Computed values

Crystal, Symmetry, System, Theory, Volume [Å^3/atom], measured
W, "Im-3m, cubic", -, r²SCAN, 16.0, "volume = 15.85 Å³/atom (298 K, diffraction)"
ordered AlP0.5As0.5, "R-3m, rhombohedral", (0001) plane strained biaxially by +1%, GFN1-xTB (tight binding), 17.0, -
rhombohedral GeSe, R3m, -, PET-OMAD-S (machine-learned potential), 22.0, GeSe (Pnma): volume = 22.57 Å³/atom (diffraction)
SiO2, C2/c, -, GGA-PBE, 15.6, volume = 17.22 Å³/atom (diffraction)
TaY3O7, "Cmme, orthorhombic", -, GGA-PBEsol, 12.7, TaY3O7 (C2221): volume = 13.17 Å³/atom (diffraction)
Ti2SrBaO6, "Pmm2, orthorhombic", +2.25% strain applied along the [100] axis, CHGNet 0.3.0 (machine-learned potential), 13.0, -
TiSi4C5, R3m, at 2 GPa, GFN1-xTB (tight binding), 11.2, -
MnCs2Te2, "Ibam, orthorhombic", -, MACE-MPA-0 (machine-learned potential), 44.9, volume = 43.20 Å³/atom (diffraction)
ordered Sn0.5Si0.5C, "P3m1, trigonal", (0001) plane strained biaxially by -1.5%, MACE-MPA-0 (machine-learned potential), 13.3, -
InCd3, "Pm-3m, cubic", -, GGA-PBEsol, 22.0, -
Ga4As3P, Cm, -1% biaxial strain in the (001) plane, GGA-PBEsol, 21.7, -
AgLaOSe, "I41md, tetragonal", -, GGA-PBEsol, 19.6, -
Cu4NiCo3, "C2, monoclinic", (100) plane strained biaxially by +0.5%, GGA-PBEsol, 10.9, -
B2AsSb, "R3m, rhombohedral", -2% strain applied along the [0001] axis, MACE-MPA-0+D3(BJ) (machine-learned potential), 15.7, -
AlTaO4, Cmmm, -, MACE-MPA-0 (machine-learned potential), 10.6, AlTaO4 (C2/m): volume = 11.73 Å³/atom (diffraction)
CoIrSi2, "P21, monoclinic", (001) plane strained biaxially by +1%, MACE-MPA-0 (machine-learned potential), 12.2, -
YLaO3, "P3m1, trigonal", -, PW91, 15.2, -
IrAl3, C2/m, -, GGA-PBE, 14.8, -
TiTa2W3, P2/m, +2.4% biaxial strain in the (100) plane, GGA-PBE, 17.2, -
ZnSe, P6222, -, PBE+D3, 21.1, ZnSe (F-43m): volume = 22.76 Å³/atom (diffraction)
Ge2SiN4, Cc, -3% uniaxial strain along [010], PET-MAD-S 1.6+D3(BJ) (machine-learned potential), 10.4, -
BiAuK2I6, "Fm-3m, cubic", -, PET-OMAD-S (machine-learned potential), 41.3, -
InGaAl2P3As, Amm2, Amm2 order with 50% unlike pairs, GGA-PBE, 22.8, -
Ni7Ge2Si2, "P3m1, trigonal", -, SevenNet-l3i5 (machine-learned potential), 12.0, -